Calculated properties

Li2CaHfF8 (No. 82)
functional: r2SCAN+rVV10
atomic volume: 11 A^3/atom
measured: volume 11.43 Å³/atom (diffraction)

SrLaSi4 (No. 119)
functional: r²SCAN
atomic volume: 22 A^3/atom

Zr4AlC3 (No. 194)
functional: r²SCAN
atomic volume: 15 A^3/atom

Ga3AlP4 (I-42m)
functional: r2SCAN+rVV10
atomic volume: 20 A^3/atom

BiScO4 (P2/c)
functional: r²SCAN
atomic volume: 13 A^3/atom

RbCO (I4/mmm)
functional: r²SCAN
atomic volume: 19 A^3/atom

Li2MgCl4 (Imma)
functional: HSE06
atomic volume: 20 A^3/atom

SmAgSe2 (No. 113)
functional: r²SCAN
atomic volume: 26 A^3/atom

V5Ge3B (P63/mcm)
functional: r²SCAN
atomic volume: 13 A^3/atom

Li3Bi2(BO3)3 (No. 14)
functional: r2SCANh
atomic volume: 11 A^3/atom

AuGaTe2 (No. 72)
functional: r²SCAN
atomic volume: 30 A^3/atom

schafarzikite-type MnSb2O4
functional: r2SCAN+U
atomic volume: 16 A^3/atom